Crystal & Space group & Case & Functional & Remark & Result & observed \\
\hline
Mo3B2 & P4/mbm & Y substituting for Mo (12-fold site), 16.7% Y & HISS & - & density of states within about 0.4 eV of the Fermi level 0.344 states/eV per atom & - \\
Pb₅Sn₂Se₇ & P-1 & - & optB88-vdW & - & calculated gap between filled and empty levels 0.089 eV & - \\
Sc₃Zr₃MnSb₂ & P-62m & - & r²SCAN+rVV10 & doubtful: it includes the strain energy of another functional's geometry & formation energy -0.60 eV/atom & - \\
D022 NbAl₃ & I4/mmm & Cd_{Nb}, dopant: Cd, 6.25% & r2SCAN & - & lattice constant a 3.855 Å; lattice constant c 8.548 Å; mean distance from the doped site to its 12 nearest neighbours 2.885 Å; change in volume per atom 0.762 % & - \\
Cr2Mn3Al & P4/mmm & - & PBEsol+DMFT & - & largest lasting moment of a d shell in the paramagnet 0.431 μB; largest instantaneous moment of a d shell 1.986 μB; mass enhancement of the quasiparticles 1.386 & - \\
Ba₂Pt₆AlP & R-3m & (11-20) facet, slab thickness = 13.1 Å & r2SCAN & - & mean distance to the nearest neighbour 2.560 Å; distance between the film's outermost nuclei 12.24 Å; shortest distance between two atoms 2.322 Å & - \\
CaMgSc₄O₈ & R3m & Cd_{Sc} (4-fold site), substituted fraction x = 1/16 & PBEsol+U & - & net spin moment of the cell 0.978 μB; largest spin moment on one atom 0.127 μB & - \\
Hf₆RuAl₂ & P-62m & neutral Ru_{Hf} (13-fold site), vs. pure elements, 27 atoms/cell & MS-PBEl & doubtful: it includes the strain energy of another functional's geometry & formation energy 0.40 eV & - \\
Cd₆Se₅Te & Pmm2 & neutral Te_{Se} (site 2 of 3), 24-site supercell & HSE06 & - & calculated widest gap near the Fermi level 1.302 eV; calculated gap between filled and empty levels 1.302 eV & - \\
HfZr₃S₈ & R-3m & - & vdW-DF3-opt1 & - & electron effective mass 0.50 m_e & - \\
In₅NP₃As & Cm & (010) facet, slab thickness = 8.1 Å & HSE06 & - & calculated band gap 1.71 eV & - \\
Zr3O & R-3c & Cl substituting for O, 1 in 8 & PBEsol & - & substitution energy 4.52 eV & - \\
TlInCuCl₂Br₂ & Cmcm & - & r2SCAN & doubtful: it includes the strain energy of another functional's geometry & formation energy -0.85 eV/atom & - \\
YPd₂Zn₄ & P4₂/mnm & (100) facet, slab thickness = 3.7 Å & HSE06 & - & work function 3.71 eV & - \\
Ga₂Al₂N₃P & R3m & (11-20) facet, slab thickness = 4.9 Å & HSE06 & doubtful: it includes the strain energy of another functional's geometry & surface energy 1.21 J/m2 & - \\
Sc₃Ru₃Ge₂Si & P-62m & neutral V_{Ru}, vs. pure elements, 27 atoms/cell & SevenNet-0 (machine-learned potential) & - & formation energy 1.54 eV & - \\
Pt3Al & Pm-3m & - & MACE-MPA-0 (machine-learned potential) & - & formation energy -0.70 eV/atom & Pt3Al (P4/mbm): formation enthalpy -280 kJ/mol, or -0.7255 eV/atom (quoted from the de Boer 1988 and Pretorius 1991 compilations) \\
MgIr₄ & I4/m & (110) facet, slab thickness = 4.3 Å & PET-MAD-S 1.6 (machine-learned potential) & - & surface energy 2.81 J/m2 & - \\
SnGe3Si6 & Imm2 & neutral Si vacancy (site 6 of 6), 30-atom cell, from the pure elements & vdW-DF2 & doubtful: it includes the strain energy of another functional's geometry & formation energy -0.10 eV & - \\
H₂P₂ZrO₆ & P-3 & two-dimensional (2D) nanosheet, 1L & LDA & - & ionization potential 7.10 eV & - \\
Tl₂Pd₃Se₄ & Fmmm & (110) facet, slab thickness = 10.8 Å & r2SCAN & - & ionization potential 4.99 eV & - \\
TaCu₃ & P4/mmm & - & OFR2 & - & density of states within about 0.4 eV of the Fermi level 0.596 states/eV per atom & - \\
BeO & P4₂/mnm & Rh_{Be}, substituted fraction x = 1/16 & PBEsol & - & substitution energy 8.99 eV & - \\
Pb₄SSe₃ & P2₁/m & neutral V_{S}, vs. pure elements, 32 atoms/cell & r²SCAN+rVV10+SOC & - & formation energy 2.31 eV & - \\
Ba₂MgPtO₆ & Fm-3m & - & TM & - & density of states within about 0.4 eV of the Fermi level 0.654 states/eV per atom & - \\
Co₅GeSi₄ & P4/m & (101) facet, slab thickness = 9.7 Å & LDA & - & density of states within about 0.2 eV of the Fermi level 0.746 states/eV per atom & - \\
TaMo₂ & P4/mmm & - & LDA & doubtful: it includes the strain energy of another functional's geometry & formation energy -0.14 eV/atom & - \\
Mo₂C & P-31m & - & r2SCAN & - & volume 12.4 Å³/atom & - \\
MoPd₂ & R-3m & (0001) facet, slab thickness = 13.5 Å & r2SCAN & - & work function 4.18 eV & - \\
Cu2TeSe3 & Cc & (010) surface, 5.7 Å film & r2SCAN & - & calculated smallest direct gap 0.350 eV & - \\
Na₅InO₄ & Pmmn & - & MVS & - & calculated band gap 2.73 eV & - \\
Li₆AsSb & P-6m2 & (11-20) facet, slab thickness = 11.2 Å & HSE06 & - & calculated band gap 1.33 eV & - \\